First-principles data

crystal  symmetry  system  lab value  theory  cell volume per atom [Å3/atom]
KCuTe  Cmcm  -  KCuTe (P63/mmc): volume 28.57 Å³/atom (diffraction)  AM05  42.2
platinum (Pt)  P6$_3$/mmc, No. 194  -  Pt (Fm-3m): volume 15.09 Å³/atom (diffraction)  LDA+SOC  14.8
Mg2HfTiO6  R3  -  -  SevenNet-0 (machine-learned potential)  11.1
GaTa$_2$C MAX phase  -  +2.4% biaxial strain in the (0001) plane  -  DFT (PBEsol)  14.3
In3Al2P4Sb  R3m  -  -  PET-MAD-S 1.6 (machine-learned potential)  25.4
RhPt  P$\bar{6}$m2, No. 187  -  -  r2SCAN meta-GGA  14.6
AgHSe  Aem2, No. 39  -  -  r2SCAN+D3(BJ)  20.0
VMgGe  P4/nmm, No. 129  -  -  vdW-DF3-opt1  16.3